Formula	Symmetry	Case	Theory	Theoretical band gap Eg [eV]	measured
Sc2S3	No. 164	two-dimensional crystal, 1 ML	evGW0@r2SCAN	4.27	bulk Sc2S3 (Fddd): band gap = 2.8 eV
Hf2Ni2BiSb	No. 12	-	HSE06+D3(BJ)	0.00	-
NiCuTe	-	(001)-oriented film, ca. 12 Å thick, in the ordered crystal's own setting, outermost Cu sites occupied by Ag	DFT (PBEsol)	0.00	-
LiC2HO2(010) surface	No. 2	9.4-Å-thick slab	HSE06@PBE	4.50	-
AgCu3Al3(11-20) surface	No. 160	4.1-Å-thick slab	hybrid DFT (HSE06)	0.00	-
Sr3Bi2	No. 164	-	QSGW	0.87	-
ZrAuGa	P-6m2	(11-20) surface, 4.3 Å film	DFT (PBEsol)	0.00	-
BiMnO3(100) surface	No. 62	5.6-Å-thick slab	hybrid DFT (HSE06)	1.60	bulk BiMnO3 (monoclinic distorted perovskite, C2/c): band gap = 0.9 eV (powder, soft X-ray emission and absorption)
Hg2Zn4S2TeSe3	No. 8	-	hybrid DFT (HSE06)	1.01	-
Na2UI6	R-3	sheet, 1 layer	HSE06+D3(BJ)	2.70	-
NiO	No. 139	-	LDA+U	2.31	NiO (rocksalt (cubic), Fm-3m): band gap = 4.3 eV
CuIn	P4/mmm	-	hybrid DFT (HSE06)	0.00	-